## rock-salt sodium bromide (#225)
r²SCAN+rVV10 results
shear modulus: 15 GPa
Young's modulus: 36 GPa
observed: shear modulus = 11.6 GPa, Young's modulus = 29 GPa

## Dy4Se3 (#166)
r²SCAN+rVV10 results
remark: 4f levels left out
theoretical band gap: 0.00 eV